Simulation summary

MnV in Pm-3m by PET-OMat-S (machine-learned potential) → mean atomic volume 11.9 Å^3/atom [lab value: volume 12.19 Å³/atom (diffraction)]
CaMg2Sb2 in P-3m1 by GGA-PBEsol → mean atomic volume 27.9 Å^3/atom [lab value: volume 28.51 Å³/atom (diffraction)]